Calculated properties

r²SCAN predicts that Y2Mo2O7 pyrochlore has a maximum local magnetic moment of 1.14 μB, a magnetization of 0.34 T and a Fermi-level spin polarization magnitude of 100 %.
r²SCAN predicts that CeRh3Si2 [#74] (remark: the magnetic order is undecided) has a maximum local magnetic moment of 0.92 μB, a magnetization of 0.11 T, a Fermi-level spin polarization magnitude of 69 % and an energy change from FM to the most stable non-FM ordering of 3 meV per magnetic atom. Experiment gives it an ordered moment of 1.23 μB (orthorhombic, pseudo-hexagonal, single crystal, for Ce, single-crystal neutron diffraction in field).
r²SCAN+U gives MnNbO3 [#2] a maximum local magnetic moment of 4.13 μB, a magnetization of 0.00 T and an energy change from FM to the most stable non-FM ordering of -24 meV per magnetic atom.
r²SCAN+U+rVV10 gives Rb2MnPdCl6 [#123] a maximum local magnetic moment of 4.40 μB, a magnetization of 0.00 T, a Fermi-level spin polarization magnitude of 0.0 % and an energy change from FM to the most stable non-FM ordering of -62 meV per magnetic atom.
r²SCAN+rVV10 predicts that CsFeSe2 [I-4m2] has a maximum local magnetic moment of 3.47 μB, a magnetization of 0.00 T and an energy change from FM to the most stable non-FM ordering of -423 meV per magnetic atom.
r²SCAN+U gives KNiMoF6 [#216] a maximum local magnetic moment of 1.77 μB, a magnetization of 0.44 T and an energy change from FM to the most stable non-FM ordering of 10 meV per magnetic atom.
GGA-PBE gives Mn2Ge [#164] a maximum local magnetic moment of 2.61 μB, a magnetization of 0.06 T, a Fermi-level spin polarization magnitude of 64 % and an energy change from FM to the most stable non-FM ordering of -116 meV per magnetic atom.
r²SCAN+rVV10 gives tolbachite (CuCl2) a maximum local magnetic moment of 0.57 μB, a magnetization of 0.00 T and an energy change from FM to the most stable non-FM ordering of -11 meV per magnetic atom. When it is measured, the ordered moment is 0.5 μB (monoclinic layered, for Cu, 2 K, neutron powder diffraction).